Q: What does DFT (r2SCAN) give for ordered MoGa1.5Al3.5 [P321, No. 150]?
A: The volume per atom is 15.2 A^3/atom.

Task: estimate the r²SCAN+rVV10 result for defect chalcopyrite HgIn2Te4 [I-4].
Answer: calculated Kane energy EP of the lowest direct interband transition 7.02 eV and calculated absorption onset relative to the band gap 0.11 eV

Q: What does r²SCAN+rVV10 give for AlSiP3 [Pnma]?
A: The calculated density is 2.67 g/cm³, the decomposition energy ΔEd (compound minus competing phases) is 76 meV per atom and the cohesion energy is 4.16 eV atom⁻¹.

Q: What does DFT (r2SCAN) give for MgCrIrS4 [Imma, No. 74] (temperature: 300) (remark: without scattering by spins)?
A: The largest eigenvalue of κ_lat (r2SCAN, phonon BTE, T = 300 K) is 28.54 W/m·K, the directionally averaged lattice thermal conductivity κl at 300 K for a monoisotopic composition (Peierls–Boltzmann equation, r2SCAN) is 22.95 W/m·K, the κph,a (300 K, r2SCAN BTE) is 20.06 W/m·K, the r2SCAN lattice thermal conductivity κL in the b direction at 300 K from the phonon Boltzmann equation is 28.54 W/m·K and the c-axis phonon thermal conductivity κph at T = 300 K (Boltzmann transport equation, r²SCAN meta-GGA) is 19.28 W/m·K.

Q: What does DFT (r2SCAN) give for Li8AlN [P3m1, No. 156] (without spin polarization)?
A: The enthalpy of formation is -0.27 eV atom⁻¹.

Task: estimate the DD-r²SCANH with spin-orbit coupling result for Ge2B2O7 [C2/m].
Answer: calculated Eg 6.07 eV

Task: estimate the DFT (r2SCAN) result for alpha-SrCN2.
Answer: bulk modulus B 57 GPa

Task: estimate the r²SCAN+rVV10 result for Cd4As2Br3 [Pa-3, No. 205].
Answer: volume per atom 27.9 A^3/atom
Experiment gives it a volume of 27.95 Å³/atom (150 K, diffraction).

Task: estimate the r²SCAN+U result for Sr4V4O11 [Pm].
Answer: calculated smallest direct gap 0.43 eV

Task: estimate the DFT (r2SCAN) result for LaSiAsP2 [Pna21].
Answer: enthalpy of formation -0.88 eV atom⁻¹

Task: estimate the Boltzmann equation in r²SCAN result for MnF2 [Pa-3, No. 205] (temperature: 300).
Answer: mean relative phonon linewidth at 300 K (BTE, r2SCAN) 5.05 % and coherence fraction κC/(κP + κC) at 300 K from r2SCAN BTE calculations 18.52 %

Q: What does optB86b-vdW give for ordered ZnGa0.5Al1.5 [P-3m1, No. 164]?
A: The calculated Eg is 0.00 eV.

Q: What does G0W0@r²SCAN give for hambergite (Be2(BO3)(OH))?
A: The calculated Eg^dir (G0W0+SOC) is 9.43 eV and the calculated minimum direct gap minus fundamental gap from G0W0 with spin-orbit coupling is 0.00 eV.

Q: What does DFT (r2SCAN) give for Nd3ON2 [Immm, No. 71]?
A: The enthalpy of formation is -2.14 eV atom⁻¹.

Task: estimate the hybrid DFT (HSE06) result for Ga4N3 [C2/m, No. 12].
Answer: volume per atom 12.0 A^3/atom

Task: estimate the r²SCAN+rVV10 result for ZnBe4Te5 [R3m, No. 160] (temperature: 300).
Answer: largest eigenvalue of κ_lat (r2SCAN, phonon BTE, T = 300 K) 33.23 W/m·K, directionally averaged lattice thermal conductivity κl at 300 K for a monoisotopic composition (Peierls–Boltzmann equation, r2SCAN) 34.16 W/m·K, four-phonon contribution to the total scattering rate of heat-carrying phonons at 300 K (BTE, r2SCAN) 9.8 %, mean free path above which phonons carry half of the heat at 300 K (Boltzmann transport, r²SCAN) 114.3 nm, κph,a (300 K, r2SCAN BTE) 33.23 W/m·K and r2SCAN lattice thermal conductivity κL in the b direction at 300 K from the phonon Boltzmann equation 33.23 W/m·K

Q: What does DFT (r2SCAN) give for Mg2CdAs2 [Ibca]?
A: The shear modulus μ is 28 GPa and the E-modulus is 71 GPa.

Task: estimate the DFT (r2SCAN) result for a (1 1 1)-oriented surface of LiMg4Cd2Ga [I4/mcm, No. 140].
Answer: surface energy γ 0.71 J/m²

Task: estimate the DFT (r2SCAN) result for ordered Ga1.5Al0.5O3 [Cm, No. 8].
Answer: volume per atom 10.2 A^3/atom

Task: estimate the r²SCAN+D4 result for Y3N2 [R-3m, No. 166].
Answer: enthalpy of formation -1.59 eV atom⁻¹

Q: What does HSE06+D3 give for Cs2S [Fm-3m, No. 225]?
A: The magnetic moment is 0.00 μB/atom.

Task: estimate the r²SCAN+rVV10 result for AuGaO2 [R-3m, No. 166].
Answer: enthalpy of formation -1.38 eV atom⁻¹

Q: What does r²SCAN+rVV10 give for Sn8Si4TeSe5S10 [P1, No. 1]?
A: The enthalpy of formation is -0.55 eV atom⁻¹.

Q: What does DFT (r2SCAN) give for Ag2PdO3 [C2/m, No. 12]?
A: The largest eigenvalue of κ_lat (r2SCAN, phonon BTE, T = 300 K) is 6.25 W/m·K.

Task: estimate the hybrid DFT (HSE06) result for TlPaO3 [Pm-3m, No. 221].
Answer: calculated Eg 4.15 eV

Q: What does DFT (PBEsol) give for PtAu2Al6 [Immm, No. 71]?
A: The magnetic moment is 0.00 μB/atom.

Task: estimate the r²SCAN+rVV10 result for Rb2ZrAs2 [Ibam].
Answer: magnetic moment 0.00 μB/atom

Q: What does r²SCAN's bands with HSE06's correction to the gap (with spin-orbit coupling) give for TlGa3O6 [Cm, No. 8] (temperature: 300, carriers: electrons, doping: 19)?
A: The calculated E_gap with SO coupling is 2.66 eV.

Task: estimate the Boltzmann equation in PET-MAD, on a structure that the potential relaxed and DFT didn't result for α-LiAlO2 (temperature: 300, grain: 20).
Answer: average lattice thermal conductivity at 300 K for a grain size of 20 nm (BTE, machine-learning potential) 12.64 W/m·K

Q: What does r²SCAN+rVV10 give for Cs4Cd2GeSiTe8 [Pca21]?
A: The magnetic moment is 0.00 μB/atom.

Task: estimate the r²SCAN+U, with HSE06's ε∞ result for SrV10O15 [Cmce, No. 64].
Answer: frequency of the highest optical mode at the Γ point (LO–TO splitting included) 712 cm-1 and maximum refractive index n over all polarization directions 3.14

Q: What does r²SCAN+rVV10 give for a (2 1 0)-oriented surface of In5F12 [Im-3, No. 204]?
A: The surface energy γ is 0.34 J/m².